Computed values

DFT (PBEsol) predicts that CsSnP (P4/nmm, No. 129) has an elastic constant C<sub>13</sub> of 4.17 GPa, an elastic constant C<sub>33</sub> of 36.07 GPa, an elastic constant C<sub>44</sub> of 3.95 GPa, a ν<sub>H</sub> of 0.247, a polycrystalline longitudinal sound velocity of 2.333 km/s and an isotropic aggregate V<sub>S</sub> of 1.352 km/s.
DFT (LDA) gives RbYTe<sub>2</sub> (R-3m, No. 166) an elastic constant C<sub>13</sub> of 22.63 GPa, an elastic constant C<sub>33</sub> of 56.17 GPa, an elastic constant C<sub>44</sub> of 23.85 GPa, a ν<sub>H</sub> of 0.256, a polycrystalline longitudinal sound velocity of 3.406 km/s and an isotropic aggregate V<sub>S</sub> of 1.951 km/s.
DFT (PBEsol) gives AlB<sub>2</sub>N<sub>3</sub> (I-4m2, No. 119) (+1.6% (001) biaxial strain) an elastic constant C<sub>13</sub> of 164.5 GPa, an elastic constant C<sub>33</sub> of 553.9 GPa, an elastic constant C<sub>44</sub> of 240.8 GPa, an elastic strain energy of 6.759 meV per atom, an average of the two in-plane principal stresses (tension taken as positive) of 9.200 GPa and a ν<sub>H</sub> of 0.190.
BLYP+D3 predicts that GaAl<sub>2</sub>Sb<sub>2</sub>As (I-4m2, No. 119) has an elastic constant C<sub>13</sub> of 37.93 GPa, an elastic constant C<sub>33</sub> of 81.83 GPa, an elastic constant C<sub>44</sub> of 44.07 GPa, a ν<sub>H</sub> of 0.236, a Vickers hardness predicted by an empirical model of 5.093 GPa and a polycrystalline longitudinal sound velocity of 4.765 km/s.
DFT (r2SCAN) gives AuCuSn<sub>2</sub> (P-3m1, No. 164) an elastic constant C<sub>13</sub> of 59.87 GPa, an elastic constant C<sub>33</sub> of 168.6 GPa, an elastic constant C<sub>44</sub> of 41.96 GPa, an orientationally averaged unscreened plasma frequency of 7.893 eV, a free-carrier plasma energy in the ab plane of 8.282 eV and a c-axis Drude plasma frequency of 7.051 eV.
DFT (PBEsol) gives AlB2-type tantalum diboride (P6/mmm, No. 191) an elastic constant C<sub>13</sub> of 210.6 GPa, an elastic constant C<sub>33</sub> of 487.7 GPa, an elastic constant C<sub>44</sub> of 230.2 GPa, a ν<sub>H</sub> of 0.226, a polycrystalline longitudinal sound velocity of 6.993 km/s and an isotropic aggregate V<sub>S</sub> of 4.160 km/s.
DFT (PBEsol) predicts that TiNbN<sub>2</sub> (P-6m2, No. 187) has an elastic constant C<sub>13</sub> of 116.9 GPa, an elastic constant C<sub>33</sub> of 792.3 GPa, an elastic constant C<sub>44</sub> of 147.0 GPa, an orientationally averaged unscreened plasma frequency of 3.483 eV, a free-carrier plasma energy in the ab plane of 3.806 eV and a c-axis Drude plasma frequency of 2.724 eV. In the lab, Ti0.5Nb0.5N (alloy, Fm-3m) shows a plasma energy of 8.67 eV (film, ellipsometry).
DFT (PBEsol) predicts that TaPt<sub>2</sub>Al (P4/mmm, No. 123) has an elastic constant C<sub>13</sub> of 220.5 GPa, an elastic constant C<sub>33</sub> of 273.7 GPa, an elastic constant C<sub>44</sub> of 131.5 GPa, an orientationally averaged unscreened plasma frequency of 5.828 eV, a free-carrier plasma energy in the ab plane of 5.983 eV and a c-axis Drude plasma frequency of 5.505 eV.
DFT (PBEsol) gives ZrTaC<sub>2</sub> (R-3m, No. 166) an elastic constant C<sub>13</sub> of 173.0 GPa, an elastic constant C<sub>33</sub> of 523.9 GPa, an elastic constant C<sub>44</sub> of 232.8 GPa, a ν<sub>H</sub> of 0.213, a polycrystalline longitudinal sound velocity of 7.338 km/s and an isotropic aggregate V<sub>S</sub> of 4.433 km/s.
DFT (PBEsol) gives Ru2Ir (P-3m1) an elastic constant C<sub>13</sub> of 164.0 GPa, an elastic constant C<sub>33</sub> of 746.9 GPa, an elastic constant C<sub>44</sub> of 208.8 GPa, a ν<sub>H</sub> of 0.231, a polycrystalline longitudinal sound velocity of 6.483 km/s and an isotropic aggregate V<sub>S</sub> of 3.836 km/s.
DFT (r2SCAN) predicts that HfZrGeSi (P4/mmm, No. 123) has an elastic constant C<sub>13</sub> of 42.46 GPa, an elastic constant C<sub>33</sub> of 273.3 GPa, an elastic constant C<sub>44</sub> of 30.39 GPa, a ν<sub>H</sub> of 0.304, a polycrystalline longitudinal sound velocity of 4.949 km/s and an isotropic aggregate V<sub>S</sub> of 2.624 km/s.
DFT (PBEsol) gives magnesium carbodiimide (R-3m, No. 166) (+2.4% (0001) biaxial strain) an elastic constant C<sub>13</sub> of 52.72 GPa, an elastic constant C<sub>33</sub> of 340.6 GPa, an elastic constant C<sub>44</sub> of 6.57 GPa, an elastic strain energy of 6.015 meV per atom, an average of the two in-plane principal stresses (tension taken as positive) of 3.774 GPa and a ν<sub>H</sub> of 0.360.
DFT (LDA) predicts that Al<sub>2</sub>NP (R-3m, No. 166) has an elastic constant C<sub>13</sub> of 109.9 GPa, an elastic constant C<sub>33</sub> of 328.5 GPa, an elastic constant C<sub>44</sub> of 80.02 GPa, a ν<sub>H</sub> of 0.336, a polycrystalline longitudinal sound velocity of 8.120 km/s and an isotropic aggregate V<sub>S</sub> of 4.035 km/s.
DFT (PBEsol) predicts that TiAgCuAl (P4mm, No. 99) has an elastic constant C<sub>13</sub> of 116.1 GPa, an elastic constant C<sub>33</sub> of 155.1 GPa, an elastic constant C<sub>44</sub> of 88.59 GPa, an orientationally averaged unscreened plasma frequency of 4.933 eV, a free-carrier plasma energy in the ab plane of 5.216 eV and a c-axis Drude plasma frequency of 4.311 eV.
DFT (PBEsol) predicts that GaAl<sub>2</sub>PAs<sub>2</sub> (I-4m2, No. 119) has an elastic constant C<sub>13</sub> of 56.57 GPa, an elastic constant C<sub>33</sub> of 113.1 GPa, an elastic constant C<sub>44</sub> of 54.88 GPa, a ν<sub>H</sub> of 0.263, a Vickers hardness predicted by an empirical model of 6.454 GPa and a polycrystalline longitudinal sound velocity of 5.894 km/s.
DFT (PBEsol) predicts that defect chalcopyrite zinc gallium telluride has an elastic constant C<sub>13</sub> of 26.26 GPa, an elastic constant C<sub>33</sub> of 55.08 GPa, an elastic constant C<sub>44</sub> of 29.07 GPa, a ν<sub>H</sub> of 0.243, a polycrystalline longitudinal sound velocity of 3.329 km/s and an isotropic aggregate V<sub>S</sub> of 1.939 km/s.